DFT-LDA run on GeSb2Te4, freestanding sheet (remark: doubtful) finished: ionization potential = 4.69 eV
r2SCAN meta-GGA run on Ta3LuO9 in P2_1/m, no. 11, -2.25% biaxial strain in the (100) plane (remark: doubtful) finished: hole mass (harmonic mean over directions) = 1.785 m_e
GGA-PBEsol run on cubic perovskite SnPbO3 in Pm-3m, no. 221 finished: electron effective mass = 0.25 m_e
CHGNet 0.3.0 (machine-learned potential) run on VNb2TaO10 in Pm, no. 6, -1.5% uniaxial strain along [100] finished: volume = 13.9 Å³/atom
GGA-PBEsol run on SnBiAu2 in P-6m2, no. 187 finished: resistivity times mean free path, ρλ (in the basal plane) = 10.20 10⁻¹⁶ Ω m², resistivity times mean free path, ρλ (along c) = 12.72 10⁻¹⁶ Ω m², Poisson's ratio (Hill average) = 0.390, longitudinal speed of sound in a polycrystal = 3.073 km/s, transverse speed of sound in a polycrystal = 1.305 km/s, elastic Debye temperature = 152.4 K
GGA-PBEsol run on GaSr6N5 in P6_3/mcm, no. 193, +3% biaxial strain in the (0001) plane, other dimensions held finished: mean distance to the nearest neighbour = 2.378 Å, shortest distance from Sr to its first shell of neighbours = 2.608 Å, longest distance from Sr to its first shell of neighbours = 2.659 Å
GLLB-SC run on InScYN3 in I4mm, no. 107, +2% biaxial strain in the (100) plane (remark: doubtful) finished: hole mass (harmonic mean over directions) = 0.411 m_e
GGA-PBEsol run on In2NSb in R3m, no. 160, -0.75% uniaxial strain along [11-20] (remark: doubtful) finished: mean Fermi velocity = 5.205 10⁵ m/s
SevenNet-l3i5 (machine-learned potential) run on ordered Si0.5Ge0.5 in R-3m, no. 166, -2% biaxial strain in the (0001) plane (remark: without LO-TO splitting) finished: highest zone-center phonon = 468 cm-1 [measured: Si0.5Ge0.5 (diamond-type random alloy, Fd-3m): highest zone-centre phonon = 490 cm⁻¹ (film, 300 K, Raman scattering)]
GGA-PBEsol run on AlCrTi4N2 in P-6m2, no. 187 finished: magnetic moment = 0.29 μB/atom
optB88-vdW run on Ti2MoHfO8 in Cmmm, no. 65 finished: magnetic moment = 0.17 μB/atom
DFT-LDA run on Cr4NiMgO8 in F-43m, no. 216 (remark: doubtful) finished: density of states within about 0.4 eV of the Fermi level = 0.616 states/eV per atom, spin polarisation near the Fermi level = 18.18 %
GGA-PBEsol run on Na2PtH6 in Fm-3m, +3% biaxial strain in the (001) plane, other dimensions held finished: energy relative to the unstrained cell = 2.853 meV/atom, mean in-plane stress, positive in tension = 1.593 GPa
WC run on Cr2CuSe4 in Fd-3m, no. 227 finished: volume = 19.7 Å³/atom [measured: volume = 19.72 Å³/atom (293 K, diffraction)]
GGA-PBEsol run on Sc3NSe3 in P-62m, no. 189, +1.5% uniaxial strain along [11-20] finished: volume = 19.5 Å³/atom
PET-OMat-S+D3(BJ) (machine-learned potential) run on ScGaIn2O6 in R3, +1.8% shear strain between [11-20] and [0001] finished: energy relative to the unstrained cell = 0.848 meV/atom, shear stress = 1.220 GPa
revPBE+D3(BJ) run on ordered In0.5Al0.5P0.5As0.5 in P3m1, no. 156, -0.8% biaxial strain in the (0001) plane finished: energy relative to the unstrained cell = 1.435 meV/atom, mean in-plane stress, positive in tension = -1.231 GPa
GFN1-xTB (tight binding) run on ordered Sn0.25Si0.75C in Amm2, no. 38 finished: electron effective mass = 0.42 m_e
GGA-PBE run on Nb3CN2 in P-6m2, no. 187, -3% biaxial strain in the (0001) plane finished: calculated band gap = 0.00 eV
revPBE run on BiSbSTe2, sheet, -1% biaxial strain in its plane finished: energy relative to the unstrained cell = 1.655 meV/atom, mean in-plane stress, positive in tension = -0.825 N/m
GGA-PBE run on ordered InP0.5As0.5 in P-4m2, no. 115, +0.8% biaxial strain in the (110) plane (remark: doubtful: so small a gap may close between the k-points) finished: calculated band gap = 0.09 eV
r²SCAN+rVV10 run on BaK2S2 in P-3m1, +1% uniaxial strain along [11-20], other dimensions held finished: electron effective mass = 0.36 m_e
GGA-PBEsol run on FePt2Ni3 in P4/mmm, -2% biaxial strain in the (001) plane finished: density of states within about 0.2 eV of the Fermi level = 1.240 states/eV per atom, spin polarisation near the Fermi level = -50.30 %, largest spin moment on one atom = 2.707 μB, energy relative to the unstrained cell = 9.828 meV/atom, mean in-plane stress, positive in tension = -6.789 GPa
GGA-PBE run on K5PS4Cl2 in Amm2, no. 38 (remark: without LO-TO splitting) finished: highest zone-center phonon = 519 cm-1